Simulation summary

## wurtzite gallium antimonide, +1.2% [11-20] uniaxial strain
r²SCAN results
computed band gap: 0.30 eV
observed: GaSb (P63mc): band gap = 0.84 eV (nanostructure, monochromated valence EELS onset)

## Na2CuClBr2 (space group P3m1)
PBE results
computed band gap: 1.38 eV

## ordered Cd<sub>2</sub>P<sub>3</sub>I<sub>0.5</sub>Cl<sub>0.5</sub> (space group C2)
HSE06 results
computed band gap: 1.91 eV

## Au<sub>4</sub>InSb (space group F-43m), under 6 GPa
HSE06 results
computed band gap: 0.00 eV

## F<sub>4</sub>FeNi (space group Cmmm)
HSEsol results
remark: doubtful: the step to a band edge, which was taken from another method's bands, may not hold here
computed band gap: 2.45 eV

## ordered Sn<sub>0.5</sub>Si<sub>1.5</sub>GeC (space group Pmm2), +1.5% [010] uniaxial strain, lateral dimensions fixed
PBE results
computed band gap: 0.00 eV

## Li<sub>7</sub>NbO<sub>6</sub> (space group R3), under biaxial strain of +1% in the (10-10) plane
HSE06@PBE results
computed band gap: 5.81 eV

## CoNiRu (space group Imm2)
PBEsol results
computed band gap: 0.00 eV

## ordered ZnS<sub>0.5</sub>Se<sub>0.5</sub> (space group P-4m2), under biaxial strain of +0.75% in the (001) plane
rVV10 results
computed band gap: 1.19 eV

## Ruddlesden–Popper Cl<sub>2</sub>Co<sub>2</sub>O<sub>5</sub>Sr<sub>3</sub>
LDA results
computed band gap: 0.00 eV

## stishovite (SiO2) (space group P42/mnm)
r²SCAN results
computed band gap: 6.49 eV
observed: optical gap = 8.75 eV (single crystal, 290 K, optical absorption threshold)

## ordered Ba<sub>0.25</sub>Sr<sub>0.75</sub>F<sub>2</sub> (space group R-3m), under biaxial strain of +0.5% in the (0001) plane
WC results
computed band gap: 6.86 eV

## antiperovskite Co<sub>3</sub>GaN, lattice fixed to that of Cr<sub>3</sub>GaN
LAK results
computed band gap: 0.00 eV

## GaGe<sub>2</sub>Si (space group P-1)
LDA results
computed band gap: 0.00 eV

## ordered In<sub>0.5</sub>Ga<sub>0.5</sub>N (space group P3m1)
PBE0 results
computed band gap: 2.14 eV
observed: In0.5Ga0.5N (alloy, wurtzite, P63mc): band gap = 1.75 eV (film, 295 K, optical absorption)

## ordered In<sub>0.5</sub>Sc<sub>0.5</sub>N (space group Cm)
PBEsol0 results
computed band gap: 3.40 eV

## ordered CaZr<sub>0.5</sub>Ti<sub>0.5</sub>O<sub>3</sub> (space group P4/mmm)
HSE06 results
computed band gap: 3.17 eV

## ordered Ta<sub>1.5</sub>Nb<sub>1.5</sub>CN<sub>2</sub> (space group Pm), under biaxial strain of -1.5% in the (010) plane
PBEsol results
computed band gap: 0.00 eV

## YScGaN3 (space group P3m1)
HSE06 results
computed band gap: 1.71 eV

## Ge<sub>2</sub>N<sub>2</sub>O (space group Imm2)
r²SCAN results
computed band gap: 3.09 eV

## Al<sub>2</sub>AsN (space group Cm)
r²SCAN results
remark: doubtful: the gap is so narrow that the bands may be crossed or inverted
computed band gap: 0.10 eV

## Ba2ZrPbO6 (space group P4/mmm)
PBE results
computed band gap: 1.12 eV

## SrMg2CO (space group P3m1), -2.4% biaxial strain in the (10-10) plane
PBEsol+D3(BJ) results
computed band gap: 0.00 eV

## cotunnite-type strontium hydride
GLLB-SC results
computed band gap: 6.07 eV

## In3Al2N5 (space group Imm2)
HSEsol results
computed band gap: 1.79 eV
observed: Al0.40In0.60N (alloy, P63mc): optical gap = 2.3 eV (film, 298 K, apparent gap, high residual carrier concentration, optical transmittance)

## WRuIr2 (space group Pmm2), +2% uniaxial strain along [001], other dimensions held
PBEsol results
computed band gap: 0.00 eV

## orthorhombic GeS (space group Pnma), +3% biaxial strain in the (100) plane, other dimensions held
GW (G₀W₀@PBE) results
computed band gap: 1.82 eV
observed: unstrained GeS (orthorhombic, Pnma): band gap = 1.65 eV (direct)

## Hg4SnSe4Te (space group R3m)
rev-vdW-DF2 results
computed band gap: 0.00 eV

## HfPtSe<sub>4</sub> (space group P2/m), under biaxial strain of +2.4% in the (100) plane
HSE06 results
computed band gap: 0.50 eV

## TcN (technetium mononitride) (space group Pm-3m)
vdW-DF2 results
computed band gap: 0.00 eV

## Ni<sub>6</sub>S<sub>2</sub>Si (space group I4mm)
PBEsol results
computed band gap: 0.00 eV

## Be2YN2Cl (space group P-6m2), on the lattice of Be2ScN2Cl
HSE06 results
computed band gap: 1.63 eV